Computed values

We ran DFT-PBE on Ni2Co3Si10 in Immm (-3% equibiaxial strain in (100)) and found that its volume is 12 Å³ per atom. We ran DFT-PBEsol on Sn2KRbO3 in R-3m and found that its volume is 22 Å³ per atom. When Nb2Se5 in P2/m (2 GPa) is calculated with CHGNet 0.3.0 (machine-learned potential), the volume is 27 Å³ per atom. When Ti3ZrSi2Ge2 in Pmmm is calculated with DFT-PBE, the volume is 16 Å³ per atom. When NiCoRu2 in P3m1 is calculated with DFT-PBE, the volume is 13 Å³ per atom. When Al2PSb in P3m1 is calculated with PET-OMAD-S (machine-learned potential), the volume is 24 Å³ per atom. When NaOH in Pbcm (+0.75% biaxial strain in the (010) plane) is calculated with DFT-PBEsol, the volume is 10 Å³ per atom. When unstrained NaOH (P21/m) is measured, the volume is 10.98 Å³/atom (diffraction). When PtVGeSi in Pm (+3% biaxial strain in the (001) plane) is calculated with DFT-PBEsol, the volume is 15 Å³ per atom. When SnHfGeSi3N8 in Pm is calculated with DFT-PBE, the volume is 13 Å³ per atom. We ran PBE+D4 on CuBiO2 in P4mm and found that its volume is 14 Å³ per atom. We ran PET-OMat-S (machine-learned potential) on HfZr3O8 in P-42m (+2% biaxial strain in the (001) plane) and found that its volume is 12 Å³ per atom. When hessite (disilver telluride) (+0.8% equibiaxial strain in (010)) is calculated with DFT-PBE, the volume is 24 Å³ per atom. Experimentally, unstrained Ag2Te (P21/c) has a volume of 22.56 Å³/atom (297 K, diffraction). When Ta4Ru2C3N3 in P-62m (+1.5% biaxial strain in the (10-10) plane) is calculated with PET-OMAD-S (machine-learned potential), the volume is 11 Å³ per atom. We ran DFT-PBE on BiCd2Cl in P-6m2 and found that its volume is 34 Å³ per atom. When Zn6S5Se in P3m1 is calculated with DFT-PBE, the volume is 21 Å³ per atom. We ran r²SCAN+rVV10 on GaIn4P2As3 in Imm2 (+3% equibiaxial strain in (100)) and found that its volume is 27 Å³ per atom. We ran EAM (force field) on NiAgCo6 in P-6m2 and found that its volume is 12 Å³ per atom. We ran DFT-PBEsol on BaLu2Zr in P-6m2 and found that its volume is 30 Å³ per atom. We ran CHGNet 0.3.0 (machine-learned potential) on Ni2LaGe2 in I4/mmm and found that its volume is 18 Å³ per atom. When calcium trisulfide in Pmm2 is calculated with LAK (remark: doubtful: the k-mesh, or the interpolation on it, may be too coarse), the volume is 22 Å³ per atom. When Rh2YSi2 in I4/mmm is calculated with MACE-MPA-0 (machine-learned potential), the volume is 17 Å³ per atom. We ran DFT-PBEsol on NaSb in P4/mmm and found that its volume is 25 Å³ per atom. When NaSb (P21/c) is measured, the volume is 29.80 Å³/atom (diffraction). When SiSn in R-3m is calculated with GFN1-xTB (tight binding), the volume is 26 Å³ per atom. When SnPbAs2 in R3m is calculated with PET-OMAD-S+D3(BJ) (machine-learned potential), the volume is 31 Å³ per atom.